Rb3Sb2Br9 (P-3m1) was studied in revPBE, where its volume equals 43.6 Å³/atom. In experiments on Rb3Sb2Br9 (P-3m1), the volume is 37.89 Å³/atom (diffraction).
Within DFT-HSE06, clinopyroxene LiCrGe<sub>2</sub>O<sub>6</sub> (No. 14) is found to have a spin moment of Cr of 2.41 μB. As measured, LiCrGe2O6 (P21/c) has an ordered moment of 2.33 μB (for Cr).
Within r²SCAN0, europium(II) fluoride (EuF<sub>2</sub>) (No. 225) is found to have a TO phonon at Γ of 197 cm⁻¹. In experiments on it, the zone-centre TO phonon is 194 cm⁻¹ (fluorite, 298 K).
Within HSE06+D3, ruthenium(IV) oxide (RuO<sub>2</sub>) (No. 205) is found to have an energy of formation of -0.94 eV/atom. In experiments on RuO2 (P42/mnm), the formation enthalpy is -72.8 kcal/mol (298 K).
Sc5Ga3 (P63/mcm) was studied in PET-OMat (a learned potential that was trained on PBE), at its own relaxed structure and not DFT's, where its energy of formation equals -0.53 eV/atom. In the lab, it shows a formation enthalpy of -0.616 eV per atom (give or take 0.021, by high-temperature direct synthesis calorimetry).
Within r²SCANh, rhombohedral neodymium aluminate is found to have a lattice constant a of 5.323 Å and a lattice constant c of 12.884 Å. Experimentally, it has a = 5.339, c = 12.996 Å (diffraction).
Within rVV10, B1 rubidium iodide (remark: without LO-TO splitting) is found to have a top optical phonon of 83 cm-1. Measurements on RbI (Fm-3m) find a highest zone-centre phonon of 76 cm⁻¹ (film, far-infrared transmission).
Within DFT-r2SCAN, monoclinic thallium gallium diselenide is found to have a lattice constant a of 10.846 Å, a lattice constant b of 10.849 Å, a lattice constant c of 15.787 Å and a cell angle β of 99.77 degrees. In the lab, it shows a = 10.772, b = 10.771, c = 15.636 Å (monoclinic layered, literature crystal structure, on the paper's own axes).
marokite (CaMn<sub>2</sub>O<sub>4</sub>) was studied in PBE+D3, where its lattice constant a equals 3.185 Å, its lattice constant b equals 9.918 Å and its lattice constant c equals 9.666 Å. Experimentally, it has a = 3.147, b = 9.953, c = 9.672 Å (20 K, diffraction, on the paper's own axes).
Within rev-vdW-DF2, B1 lead(II) sulfide is found to have a bulk modulus of 57 GPa. Experimentally, it has a bulk modulus of 52 GPa.
Cd1 Se4 Sn1 Tl2 (No. 121) (geometry: r2SCAN-rVV10) was studied in G0W0@PBE, where its computed least direct gap equals 1.37 eV. In the lab, it shows a band gap of 1.39 eV (optical).
Within MS2, tetragonal CsAuCl<sub>3</sub> perovskite is found to have an energy of formation of -1.11 eV/atom.